Computed values

| crystal | symmetry | case | method | remark | result | observed |
|---|---|---|---|---|---|---|
| MgZn₂Te₃ | Cc | temperature: 300 | Boltzmann equation in PET-MAD, on a structure that the potential relaxed and DFT didn't | - | directionally averaged lattice contribution to the thermal conductivity at 300 K (MLFF + BTE) 15.16 W m⁻¹ K⁻¹; largest principal value of the lattice thermal conductivity tensor at 300 K (machine learning interatomic potential, phonon BTE) 16.74 W m⁻¹ K⁻¹; lattice contribution to the thermal conductivity at 300 K, minimized over direction (Boltzmann equation, ML interatomic potential) 13.13 W m⁻¹ K⁻¹; anisotropy factor κ_lat(max)/κ_lat(min) at T = 300 K from the BTE with MLIP force constants 1.27; average lattice thermal conductivity without isotope scattering at 300 K from the Boltzmann transport equation with a machine-learned interatomic potential 15.73 W m⁻¹ K⁻¹; mean frequency-normalised phonon linewidth at 300 K from MLIP-based Boltzmann transport 0.90 % | - |
| MgTe | F-43m | temperature: 300 | Boltzmann equation in PET-MAD, on a structure that the potential relaxed and DFT didn't | - | directionally averaged lattice contribution to the thermal conductivity at 300 K (MLFF + BTE) 17.15 W m⁻¹ K⁻¹; largest principal value of the lattice thermal conductivity tensor at 300 K (machine learning interatomic potential, phonon BTE) 17.15 W m⁻¹ K⁻¹; lattice contribution to the thermal conductivity at 300 K, minimized over direction (Boltzmann equation, ML interatomic potential) 17.15 W m⁻¹ K⁻¹; anisotropy factor κ_lat(max)/κ_lat(min) at T = 300 K from the BTE with MLIP force constants 1.00; average lattice thermal conductivity without isotope scattering at 300 K from the Boltzmann transport equation with a machine-learned interatomic potential 17.98 W m⁻¹ K⁻¹; mean frequency-normalised phonon linewidth at 300 K from MLIP-based Boltzmann transport 0.87 % | - |
| HfGe₂O₆ | P4₂/mnm | temperature: 300 | Boltzmann equation in PET-MAD, on a structure that the potential relaxed and DFT didn't | - | directionally averaged lattice contribution to the thermal conductivity at 300 K (MLFF + BTE) 13.08 W m⁻¹ K⁻¹; largest principal value of the lattice thermal conductivity tensor at 300 K (machine learning interatomic potential, phonon BTE) 15.07 W m⁻¹ K⁻¹; lattice contribution to the thermal conductivity at 300 K, minimized over direction (Boltzmann equation, ML interatomic potential) 12.09 W m⁻¹ K⁻¹; anisotropy factor κ_lat(max)/κ_lat(min) at T = 300 K from the BTE with MLIP force constants 1.25; average lattice thermal conductivity without isotope scattering at 300 K from the Boltzmann transport equation with a machine-learned interatomic potential 13.26 W m⁻¹ K⁻¹; mean frequency-normalised phonon linewidth at 300 K from MLIP-based Boltzmann transport 1.48 % | - |
| AuTaO₄ | P1̄ | temperature: 300, grain: 20 | Boltzmann equation in PET-OMat, on a structure that the potential relaxed and DFT didn't | - | directionally averaged lattice contribution to the thermal conductivity at 300 K (MLFF + BTE) 12.81 W m⁻¹ K⁻¹; largest principal value of the lattice thermal conductivity tensor at 300 K (machine learning interatomic potential, phonon BTE) 17.95 W m⁻¹ K⁻¹; lattice contribution to the thermal conductivity at 300 K, minimized over direction (Boltzmann equation, ML interatomic potential) 5.11 W m⁻¹ K⁻¹; anisotropy factor κ_lat(max)/κ_lat(min) at T = 300 K from the BTE with MLIP force constants 3.52; average lattice thermal conductivity without isotope scattering at 300 K from the Boltzmann transport equation with a machine-learned interatomic potential 12.81 W m⁻¹ K⁻¹; mean frequency-normalised phonon linewidth at 300 K from MLIP-based Boltzmann transport 1.14 % | - |
| AgCoF₆ | P1̄ | temperature: 300 | Boltzmann equation in PET-OMat, on a structure that the potential relaxed and DFT didn't | without scattering by spins | directionally averaged lattice contribution to the thermal conductivity at 300 K (MLFF + BTE) 2.71 W m⁻¹ K⁻¹; largest principal value of the lattice thermal conductivity tensor at 300 K (machine learning interatomic potential, phonon BTE) 4.03 W m⁻¹ K⁻¹; lattice contribution to the thermal conductivity at 300 K, minimized over direction (Boltzmann equation, ML interatomic potential) 1.10 W m⁻¹ K⁻¹; anisotropy factor κ_lat(max)/κ_lat(min) at T = 300 K from the BTE with MLIP force constants 3.65; average lattice thermal conductivity without isotope scattering at 300 K from the Boltzmann transport equation with a machine-learned interatomic potential 2.71 W m⁻¹ K⁻¹; aa component of the lattice thermal conductivity tensor at 300 K (phonon Boltzmann equation, ML interatomic potential) 3.00 W m⁻¹ K⁻¹ | - |
| cadmium telluride | F4̄3m | temperature: 300 | Boltzmann equation in PET-MAD, on a structure that the potential relaxed and DFT didn't | - | directionally averaged lattice contribution to the thermal conductivity at 300 K (MLFF + BTE) 5.59 W m⁻¹ K⁻¹; largest principal value of the lattice thermal conductivity tensor at 300 K (machine learning interatomic potential, phonon BTE) 5.59 W m⁻¹ K⁻¹; lattice contribution to the thermal conductivity at 300 K, minimized over direction (Boltzmann equation, ML interatomic potential) 5.59 W m⁻¹ K⁻¹; anisotropy factor κ_lat(max)/κ_lat(min) at T = 300 K from the BTE with MLIP force constants 1.00; average lattice thermal conductivity without isotope scattering at 300 K from the Boltzmann transport equation with a machine-learned interatomic potential 5.72 W m⁻¹ K⁻¹; mean frequency-normalised phonon linewidth at 300 K from MLIP-based Boltzmann transport 3.15 % | thermal conductivity = 7.5 W/(m K) (300 K) |
| Ca₂VCl₆ | C2/m | temperature: 300 | Boltzmann equation in PET-OMat, on a structure that the potential relaxed and DFT didn't | without scattering by spins | directionally averaged lattice contribution to the thermal conductivity at 300 K (MLFF + BTE) 3.80 W m⁻¹ K⁻¹; largest principal value of the lattice thermal conductivity tensor at 300 K (machine learning interatomic potential, phonon BTE) 6.11 W m⁻¹ K⁻¹; average lattice thermal conductivity without isotope scattering at 300 K from the Boltzmann transport equation with a machine-learned interatomic potential 3.84 W m⁻¹ K⁻¹ | - |
| boron subarsenide | R3̄m | temperature: 300 | Boltzmann equation in PET-MAD, on a structure that the potential relaxed and DFT didn't | - | directionally averaged lattice contribution to the thermal conductivity at 300 K (MLFF + BTE) 113.88 W m⁻¹ K⁻¹; largest principal value of the lattice thermal conductivity tensor at 300 K (machine learning interatomic potential, phonon BTE) 118.98 W m⁻¹ K⁻¹; lattice contribution to the thermal conductivity at 300 K, minimized over direction (Boltzmann equation, ML interatomic potential) 103.68 W m⁻¹ K⁻¹; anisotropy factor κ_lat(max)/κ_lat(min) at T = 300 K from the BTE with MLIP force constants 1.15; average lattice thermal conductivity without isotope scattering at 300 K from the Boltzmann transport equation with a machine-learned interatomic potential 121.91 W m⁻¹ K⁻¹; mean frequency-normalised phonon linewidth at 300 K from MLIP-based Boltzmann transport 0.20 % | thermal conductivity = 1.2 W/(cm K) (rhombohedral) |
| CdZn₃S₄ | I4̄2m | temperature: 300 | Boltzmann equation in PET-MAD, on a structure that the potential relaxed and DFT didn't | - | directionally averaged lattice contribution to the thermal conductivity at 300 K (MLFF + BTE) 12.14 W m⁻¹ K⁻¹; largest principal value of the lattice thermal conductivity tensor at 300 K (machine learning interatomic potential, phonon BTE) 12.72 W m⁻¹ K⁻¹; lattice contribution to the thermal conductivity at 300 K, minimized over direction (Boltzmann equation, ML interatomic potential) 10.97 W m⁻¹ K⁻¹; anisotropy factor κ_lat(max)/κ_lat(min) at T = 300 K from the BTE with MLIP force constants 1.16; average lattice thermal conductivity without isotope scattering at 300 K from the Boltzmann transport equation with a machine-learned interatomic potential 12.83 W m⁻¹ K⁻¹; mean frequency-normalised phonon linewidth at 300 K from MLIP-based Boltzmann transport 1.49 % | - |
| ZnSnAsP | I2₁2₁2₁ | temperature: 300 | Boltzmann equation in PET-MAD, on a structure that the potential relaxed and DFT didn't | - | directionally averaged lattice contribution to the thermal conductivity at 300 K (MLFF + BTE) 21.81 W m⁻¹ K⁻¹; largest principal value of the lattice thermal conductivity tensor at 300 K (machine learning interatomic potential, phonon BTE) 22.66 W m⁻¹ K⁻¹; lattice contribution to the thermal conductivity at 300 K, minimized over direction (Boltzmann equation, ML interatomic potential) 20.63 W m⁻¹ K⁻¹; anisotropy factor κ_lat(max)/κ_lat(min) at T = 300 K from the BTE with MLIP force constants 1.10; average lattice thermal conductivity without isotope scattering at 300 K from the Boltzmann transport equation with a machine-learned interatomic potential 22.62 W m⁻¹ K⁻¹; mean frequency-normalised phonon linewidth at 300 K from MLIP-based Boltzmann transport 0.80 % | ZnSnAsP (alloy, I-42d): thermal conductivity = 2.3 W/(m K) (300 K, flash thermal diffusivity) |
| zirconium silicate | I4₁/amd | temperature: 300 | Boltzmann equation in PET-MAD, on a structure that the potential relaxed and DFT didn't | - | directionally averaged lattice contribution to the thermal conductivity at 300 K (MLFF + BTE) 23.35 W m⁻¹ K⁻¹; largest principal value of the lattice thermal conductivity tensor at 300 K (machine learning interatomic potential, phonon BTE) 29.64 W m⁻¹ K⁻¹; lattice contribution to the thermal conductivity at 300 K, minimized over direction (Boltzmann equation, ML interatomic potential) 20.20 W m⁻¹ K⁻¹; anisotropy factor κ_lat(max)/κ_lat(min) at T = 300 K from the BTE with MLIP force constants 1.47; average lattice thermal conductivity without isotope scattering at 300 K from the Boltzmann transport equation with a machine-learned interatomic potential 23.89 W m⁻¹ K⁻¹; mean frequency-normalised phonon linewidth at 300 K from MLIP-based Boltzmann transport 0.79 % | thermal conductivity = 0.05 W/(cm K) (zircon, ceramic) |
| Bi₄MgO₉ | P2/c | temperature: 300 | Boltzmann equation in PET-MAD, on a structure that the potential relaxed and DFT didn't | - | directionally averaged lattice contribution to the thermal conductivity at 300 K (MLFF + BTE) 1.09 W m⁻¹ K⁻¹; largest principal value of the lattice thermal conductivity tensor at 300 K (machine learning interatomic potential, phonon BTE) 1.25 W m⁻¹ K⁻¹; lattice contribution to the thermal conductivity at 300 K, minimized over direction (Boltzmann equation, ML interatomic potential) 0.88 W m⁻¹ K⁻¹; anisotropy factor κ_lat(max)/κ_lat(min) at T = 300 K from the BTE with MLIP force constants 1.42; average lattice thermal conductivity without isotope scattering at 300 K from the Boltzmann transport equation with a machine-learned interatomic potential 1.09 W m⁻¹ K⁻¹; mean frequency-normalised phonon linewidth at 300 K from MLIP-based Boltzmann transport 6.32 % | - |